DFT results

| compound | space group | system | theory | remark | volume [A^3/atom] | experiment |
|---|---|---|---|---|---|---|
| zinc blende YN | - | - | DFT-PBEsol | - | 17.8 | YN (Fm-3m): volume = 14.65 Å³/atom (diffraction) |
| TiZrBa$_2$O$_6$ | P4mm, #99 | +3% biaxial strain in the (001) plane | rigid-ion Morse (force field) | doubtful | 14.3 | - |
| RbN$_2$ | I4/mmm, #139 | -1.5% biaxial strain in the (100) plane | DFT (LDA) | - | 19.1 | - |
| WNbS$_2$Se$_2$ | P$\bar{6}$m2, #187 | - | PBE+D3(BJ) | - | 19.2 | - |
| SrMnPt | Pmc21 | - | DFT-PBE | - | 23.0 | - |
| Ta$_2$LiRbO$_6$ | Fm$\bar{3}$m, #225 | - | DFT-PBEsol | - | 12.6 | - |
| SnPdAu$_2$ | P$\bar{6}$m2, #187 | - | DFT-PBE | - | 21.6 | - |
| GaMnCa$_2$F$_9$ | P2$_1$, #4 | - | PBE+U | - | 13.9 | - |
| TiSiN$_2$O | Cc, #9 | at 4 GPa | DFT-r2SCAN | - | 13.4 | - |
| CuGaO2 | Pna21 | - | PBE+D3(BJ) | - | 11.9 | volume = 11.90 Å³/atom (293 K, diffraction) |
| ordered Ge$_{1.5}$Si$_{1.5}$N$_4$ | P$\bar{6}$, #174 | +1.5% biaxial strain in the (0001) plane | PET-MAD-S 1.6+D3(BJ) (machine-learned potential) | - | 11.5 | - |
| PtNa$_2$Cl$_6$ | Fm$\bar{3}$m, #225 | - | MACE-MPA-0 (machine-learned potential) | - | 25.7 | - |
| cristobalite-type BPO$_4$ | I$\bar{4}$, #82 | +0.75% biaxial strain in the (001) plane | MACE-MPA-0+D3(BJ) (machine-learned potential) | - | 10.7 | unstrained BPO4 (I-4): volume = 10.38 Å³/atom (diffraction) |
| CuLi$_2$Sb | F$\bar{4}$3m, #216 | +1% biaxial strain in the (001) plane | PET-MAD-S 1.6+D3(BJ) (machine-learned potential) | - | 15.1 | - |
| Zr$_2$BaSrO$_6$ | P4/mmm, #123 | - | rigid-ion Morse (force field) | - | 14.6 | - |
| Pt$_2$Ni | Fm$\bar{3}$m, #225 | - | TPSS | - | 15.6 | - |
| ZnTlY$_3$P$_4$ | P$\bar{4}$3m, #215 | -1.6% biaxial strain in the (001) plane | PET-OMAD-S (machine-learned potential) | - | 28.5 | - |
| Bi$_2$Te$_3$ | R$\bar{3}$m, #166 | at 4.5 GPa | SevenNet-0+D3(BJ) (machine-learned potential) | - | 30.9 | Bi2Te3 (R-3m) at ambient pressure: volume = 33.95 Å³/atom (diffraction) |
| WHfN$_2$ | P$\bar{6}$m2, #187 | +2% biaxial strain in the (10-10) plane | SevenNet-l3i5 (machine-learned potential) | - | 11.5 | - |
| SbTaAs$_2$Cl$_2$ | P3m1, #156 | at 8 GPa | PBE+D3(BJ) | - | 18.6 | - |
| Ti$_2$ZrBa$_3$O$_9$ | Pmm2, #25 | +2% uniaxial strain along [001] | PET-OMAD-S (machine-learned potential) | - | 13.6 | - |
| Sn$_4$Cu$_3$Au$_4$Pd | C2/m, #12 | +0.8% uniaxial strain along [010] | PET-OMAD-S (machine-learned potential) | - | 17.9 | - |
| Sn3Ge5 | P3m1 | - | GFN1-xTB (tight binding) | - | 27.4 | - |
| TaSi4C5 | P3m1 | - | GFN1-xTB (tight binding) | - | 11.8 | - |